Formula  Symmetry  Case  Method  Remark  Result  experiment
trigonal Al3Ga3As5Sb  P3m1  +1% biaxial strain in the (0001) plane  DFT (PBEsol)  without LO-TO splitting  ω_max(Γ) 366 1/cm  -
monoclinic PtSnS4  C2/m  -  PBE+D3(BJ)  -  electron effective mass m* 0.41 m_e  -
monoclinic Ga2AlN3  Cc  -1.5% uniaxial strain along [100]  PBE0@PBE  -  computed smallest direct gap 4.472 eV  Ga2AlN3 (alloy, P63mc): band gap = 4.09 eV (film, photoluminescence peak)
CdNb2Se6  P42/mnm  on the lattice of ZnNb2Se6  DFT (PBEsol)  -  computed VBM–CBM gap 0.00 eV  -
orthorhombic Al2GaIn2Sb5  Imm2  -  DFT (PBE)  -  longest In–X distance (X = first-shell neighbor) 2.864 Å  -
tetragonal PtRuCd6C2  P4/mmm  -  r2SCAN meta-GGA  -  computed VBM–CBM gap 0.00 eV  -
tetragonal SnGeO2  P4/nmm  -3% biaxial strain in the (001) plane  r2SCAN+rVV10  -  strain perpendicular to the (001) plane 1.695 %  -
tetragonal Pb3Zr  I4/mmm  -  DFT (PBEsol)  -  lowest zone-center optical phonon frequency (negative if imaginary) 46.13 1/cm  -
rhombohedral AlAgSSe  R3m  -  PET-OMAD-S+D3(BJ) (machine-learned potential)  -  GH 10.68 GPa; polycrystalline Young's modulus (Hill) 30.39 GPa; C11 85.71 GPa; C12 59.14 GPa; C13 53.80 GPa; C33 82.63 GPa  -
monoclinic Bi4N3F3  C2/m  -  SevenNet-0 (machine-learned potential)  -  volume 17.6 Å^3/atom  -
trigonal Ga2In2N3As  P3m1  -  PBE+D3(BJ)  -  formation enthalpy -0.03 eV atom⁻¹  -
orthorhombic Al4GaAs5  Imm2  +1% uniaxial strain along [001]  DFT-LDA  -  computed VBM–CBM gap 1.27 eV  -
trigonal Al2InBAs4  P3m1  -  DFT (PBE)  -  volume 22.5 Å^3/atom  -
monoclinic AlBN2  C2/m  -  DFT-LDA  doubtful: it includes the strain energy of another functional's geometry  formation enthalpy -1.07 eV atom⁻¹  -
rhombohedral SnHfZn2O6  R3  -  MACE-MPA-0 (machine-learned potential)  -  lowest zone-center optical phonon frequency (negative if imaginary) 37.41 1/cm  -
cubic Fe3Nb  Fm-3m  -  r2SCAN meta-GGA  -  DOS within ~0.2 eV of EF 0.654 states/eV per atom; mean carrier speed at the Fermi energy 4.146 10⁵ m/s; near-EF spin polarization 20.47 %; highest spin magnetic moment among all atomic sites 2.781 μ_B  -
orthorhombic VHfO4  Pmc2_1  -  DFT-LDA  -  net magnetic moment μ 0.14 μB per atom  -
orthorhombic NbZrO4  P2_12_12  -  MS2  doubtful: it includes the strain energy of another functional's geometry  formation enthalpy -2.99 eV atom⁻¹  -
SiO2  P6222  +3.6% shear strain between [0001] and [11-20]  Tersoff (force field)  -  strain energy -0.541 meV atom⁻¹; τ 0.115 GPa  -
trigonal Al6PAs5  P3m1  -  PET-OMat-S (machine-learned potential)  -  volume 23.1 Å^3/atom  -
trigonal GeSi4C4Sn  P3m1  at 4 GPa  GFN1-xTB (tight binding)  -  DOS within ~0.2 eV of EF 0.332 states/eV per atom  -
monoclinic GeSi5N8  Pm  +2% uniaxial strain along [010]  HSE06@PBE  -  computed smallest direct gap 5.442 eV  -
tetragonal chromium niobate  I-4m2  -  DFT (PBE)  -  volume 12.2 Å^3/atom  -
tetragonal NbVO4  P-4m2  on the lattice of ScNbO4  MS2  -  DOS within ~0.2 eV of EF 0.076 states/eV per atom; near-EF spin polarization 69.84 %; highest spin magnetic moment among all atomic sites 1.759 μ_B  -